Simulation summary

- Mo2SSe3, Cl-for-Se substitution (site 2 of 3) in a sheet, on 1 of 18 sublattice sites: optB88-vdW computed width of the largest electronic gap close to E_F 1.324 eV, computed gap between the highest occupied and lowest unoccupied levels 0.000 eV
- RbYTl2Cl6 in R3, No. 146, neutral interstitial Cu atom, 30-atom host supercell: HSE06 computed width of the largest electronic gap close to E_F 3.372 eV, computed gap between the highest occupied and lowest unoccupied levels 0.000 eV
- CdHg2SSe2 in Cm, No. 8: HSE06 computed width of the largest electronic gap close to E_F 0.593 eV, computed gap between the highest occupied and lowest unoccupied levels 0.593 eV
- Li3SbS3 in R-3, No. 148, Si-for-Sb substitution, on 1 of 4 sublattice sites: HSE06 computed width of the largest electronic gap close to E_F 1.789 eV, computed gap between the highest occupied and lowest unoccupied levels 1.789 eV, total spin magnetic moment of the cell 1 μ_B, maximum site-projected spin moment 0.263 μ_B
- HgZn2STe2 in P3m1, neutral Te vacancy (next to 3 Hg and 1 Zn), 24-atom cell: r2SCANh computed width of the largest electronic gap close to E_F 0.703 eV, computed gap between the highest occupied and lowest unoccupied levels 0.703 eV
- Ag3PS4 in Pmn21, No. 31, Mg-for-P substitution, on 1 of 4 sublattice sites: PBEsol computed width of the largest electronic gap close to E_F 1.085 eV, computed gap between the highest occupied and lowest unoccupied levels 0.000 eV [measured: undoped Ag3PS4 (Pmn21): band gap 2.43 eV (powder, diffuse reflectance)]
- Pb2Sn2SSe3 in R-3m, No. 166, neutral S-on-Se antisite (next to 3 Pb and 3 Sn), 32-atom host supercell: HSE06 (remark: doubtful: the cells may differ in a second way, such as a distortion that only some of them made, so their differences needn't come from the stated change) computed width of the largest electronic gap close to E_F 0.267 eV, computed gap between the highest occupied and lowest unoccupied levels 0.267 eV
- Ca2ZnSi2O7 in P-421m: HSE06 computed width of the largest electronic gap close to E_F 5.890 eV, computed gap between the highest occupied and lowest unoccupied levels 5.890 eV